Calculations on WVO4 (I41md) (-1.5% uniaxial strain along [100]) with r2SCAN yield a mean atomic volume of 10.4 Å^3/atom.

In experiments on unstrained CrTe2 (P-3m1), the saturation moment per atom is 0.5667 μB. With PBEsol, we obtain for chromium ditelluride (Pnnm, No. 58) (under biaxial strain of -0.5% in the (001) plane) (remark: not the ground state) a magnetic moment per atom of 0.00 μ_B/atom.

As measured, InSe (R3m) has a = 4.002, c = 24.961 Å (γ, single crystal) and a density of 5.59 g/cm³ (rhombohedral). Calculations on γ-InSe (R3m) with HSE06+D3 yield a lattice parameter a of 4.029 Å, a c of 25.70 Å, a density ρ of 5.344 g cm⁻³, an average nearest-neighbour interatomic distance of 2.640 Å, a shortest Se–neighbor distance in the first coordination shell of 2.640 Å and a longest Se–X distance (X = first-shell neighbor) of 2.640 Å.

Calculations on BaCa3Rh6Cu2 (R3m) (-2.4% uniaxial strain along [0001]) with MACE-MPA-0 (machine-learned potential) yield a mean atomic volume of 18.4 Å^3/atom.